DFT results

Q: What does SevenNet-0 (machine-learned potential) give for tetragonal ordered Ba0.5Ca0.5ZrO3 (space group No. 123)?
A: The volume is 14.9 Å³ per atom.

Q: What does PBE give for tetragonal MnCo7 (space group No. 123)?
A: The volume is 11.3 Å³ per atom.

Q: What does MACE-MPA-0 (machine-learned potential) give for monoclinic Zr5CN4 (space group No. 12)?
A: The volume is 12.4 Å³ per atom.

Q: What does LDA give for orthorhombic In (space group No. 64)?
A: The volume is 27.4 Å³ per atom.
Experimentally, In (I4/mmm) has a volume of 26.14 Å³/atom (diffraction).

Task: estimate the PET-OMAD-S (machine-learned potential) result for trigonal CdAs2O6 (space group No. 162).
Answer: volume 11.3 Å³ per atom
In the lab, CdAs2O6 (P-31m) shows a volume of 10.91 Å³/atom (293 K, diffraction).

Q: What does r2SCAN give for trigonal CaMg2As2 (space group No. 164)?
A: The volume is 23.3 Å³ per atom.
As measured, it has a volume of 23.26 Å³/atom (diffraction).

Task: estimate the PBEsol result for Zr2CN (space group P4/mmm) (+2.25% uniaxial strain along [100]).
Answer: volume 12.4 Å³ per atom

Q: What does PBE give for hexagonal Ge3C (space group No. 186)?
A: The volume is 17.8 Å³ per atom.